crystal & symmetry & system & method & result & lab value \\
\hline
CoAl8 & I4/mmm & - & SevenNet-0 (machine-learned potential) & lowest optical phonon at the zone centre (negative if imaginary) 96.96 cm⁻¹ & - \\
C$_{32}$H$_{22}$O$_{2}$ & P2$_{1}$/c & - & HSE06+D3 & volume 9.6 Å³/atom & volume 9.72 Å³/atom (93 K, diffraction) \\
NbIrCuAl & P4$_{2}$/mmc & - & DFT (PBEsol) & volume 14.5 Å³/atom & - \\
bixbyite yttrium oxide & - & - & DFT (PBEsol) & formation energy -3.70 eV/atom & formation enthalpy -1905.3 kJ/mol (298 K) \\
V$_{4}$TiC$_{5}$ & R$\bar{3}$m & (0001)-plane biaxial strain: -2% & DFT (PBEsol) & density of states within about 0.2 eV of the Fermi level 0.421 states/eV per atom; energy relative to the unstrained cell 15.14 meV/atom; mean in-plane stress, positive in tension -14.06 GPa & - \\
Ag$_{3}$AuHg$_{2}$O$_{8}$ & P$\bar{1}$ & uniaxially strained by +2% along [100] & DFT (PBEsol) & volume 12.9 Å³/atom & - \\
Ti$_{3}$Pd$_{5}$ & P4/mmm & - & BEEF-vdW & formation energy -0.56 eV/atom & - \\
Nb$_{8}$Au & I4/mmm & biaxially strained by +2% in the (001) plane, cell otherwise fixed & HSE06 hybrid DFT & density of states within about 0.2 eV of the Fermi level 0.736 states/eV per atom; energy relative to the unstrained cell 17.54 meV/atom; mean in-plane stress, positive in tension 7.540 GPa & - \\